Simulation summary

Task: estimate the r2SCAN result for O6 Si1 Zr2 (P-1, No. 2).
Answer: magnetic moment 0.00 Bohr magnetons per atom

Q: What does r2SCAN give for Cu1 F2 Li1 Na1 O1 (I4/mmm, No. 139)?
A: The formation enthalpy is -2.11 eV per atom.

Task: estimate the the relaxation of a second structure type (r²SCAN) result for intermetallic AcPtBi (P6<sub>3</sub>/mmc, No. 194).
Answer: calculated Kohn–Sham gap of the half-Heusler phase 0.00 eV

Q: What does r2SCAN give for intermetallic V<sub>2</sub>Pd<sub>4</sub>Au<sub>3</sub> (Immm, No. 71)?
A: The crystallographic density D<sub>x</sub> is 13.26 g/cm3, the energy above the lowest-energy combination of other phases is 20 meV/atom, the cohesion energy is 4.21 eV per atom and the D(E<sub>F</sub>) is 0.61 per eV per atom.

Q: What does r2SCAN give for hexagonal manganese(II) telluride?
A: The magnetic moment is 0.00 Bohr magnetons per atom.

Q: What does r²SCAN+rVV10 give for silver gold sulfide (AgAuS) (P2<sub>1</sub>/m, No. 11)?
A: The formation enthalpy is -0.05 eV per atom.

Q: What does r2SCAN give for BaTa4Ni4 (Cmme) (no spin)?
A: The crystallographic density D<sub>x</sub> is 9.71 g/cm3, the cohesion energy is 5.98 eV per atom and the D(E<sub>F</sub>) is 0.885 per eV per atom.

Task: estimate the r2SCAN result for intermetallic Zr<sub>2</sub>Nb<sub>4</sub>Mn<sub>7</sub> (R-3m, No. 166).
Answer: compression modulus 104 GPa

Task: estimate the r2SCAN result for Ba3MoS6 (P-1).
Answer: magnetic moment 0.00 Bohr magnetons per atom

Task: estimate the r²SCAN+rVV10 result for chalcopyrite magnesium silicon arsenide (I-42d, No. 122).
Answer: crystallographic density D<sub>x</sub> 3.62 g/cm3, energy above the lowest-energy combination of other phases -21 meV/atom and cohesion energy 3.60 eV per atom

Q: What does HSE06 give for MoF<sub>6</sub>·H<sub>2</sub>O (Cm, No. 8)?
A: The calculated E<sub>g</sub> is 4.80 eV.

Task: estimate the r2SCAN result for scandium tin oxide (Sc<sub>2</sub>SnO<sub>5</sub>) (P2<sub>1</sub>/c, No. 14) (without spin polarization).
Answer: crystallographic density D<sub>x</sub> 5.08 g/cm3 and cohesion energy 6.24 eV per atom

Task: estimate the PBEsol result for the (101) face of Co4 Hf1 Sb1 Sn2 Ti2 (Imm2, No. 44).
Answer: E<sub>surf</sub> 1.94 J/m²

Task: estimate the r²SCAN+rVV10 result for calcium carbide (Ca<sub>2</sub>C<sub>3</sub>) (C2/m, No. 12).
Answer: compression modulus 88 GPa
As measured, Ca2C3 (C2/m) has a bulk modulus of 84 GPa (monoclinic C2/m, synchrotron powder XRD on decompression).

Q: What does r2SCAN give for intermetallic V<sub>4</sub>MnFe<sub>2</sub> (C2/m, No. 12)?
A: The largest atomic magnetic moment is 2.79 μB, the magnetic polarization J is 0.00 T and the absolute DOS spin polarization at E<sub>F</sub> is 0.00 %.

Q: What does r2SCAN give for platinum silicide (Pt<sub>9</sub>Si) (Pmma, No. 51)?
A: The formation enthalpy is -0.14 eV per atom.

Q: What does diffusion Monte Carlo on cohesion (with LDA's fixed nodes, against r²SCAN) give for Ca3C3Se (P-6m2)?
A: The DMC correction to the cohesive energy is -0.15 eV per atom.

Q: What does r²SCAN+rVV10 give for Ge2 Se7 W1 (P2, No. 3)?
A: The calculated E<sub>g</sub> is 1.05 eV.

Task: estimate the r2SCAN result for the (110) face of lithium vanadium selenide (LiV<sub>3</sub>Se<sub>4</sub>) (P-43m, No. 215).
Answer: E<sub>surf</sub> 0.42 J/m²

Q: What does r²SCAN+rVV10 give for scandium(III) telluride (Fddd, No. 70)?
A: The calculated E<sub>g</sub> is 0.24 eV.

Q: What does r2SCAN give for intermetallic NiCu<sub>3</sub> (Pm-3m, No. 221)?
A: The modulus of rigidity (G) is 58 GPa and the Young's modulus of elasticity is 158 GPa.

Task: estimate the r2SCAN result for Ge1 O3 Pd1 (R-3, No. 148) (without spin polarization).
Answer: crystallographic density D<sub>x</sub> 4.17 g/cm3 and cohesion energy 4.49 eV per atom

Q: What does G0W0 from r²SCAN give for tungsten(VI) oxide (P6mm, No. 183)?
A: The lowest direct QP gap from one-shot GW starting from r2SCAN is 4.18 eV and the G₀W₀/r²SCAN gap difference E<sub>g</sub>(direct) − E<sub>g</sub>(fundamental) is 0.45 eV.
In the lab, WO3 (P21/c) shows a smallest direct gap of 3.5 eV (direct optical gap, photoelectrochemical).

Q: What does r²SCAN+rVV10 give for scandium chromium arsenide (ScCr<sub>3</sub>As<sub>3</sub>) (R3m, No. 160)?
A: The crystallographic density D<sub>x</sub> is 5.69 g/cm3, the energy above the lowest-energy combination of other phases is 147 meV/atom, the cohesion energy is 4.07 eV per atom and the D(E<sub>F</sub>) is 0.41 per eV per atom.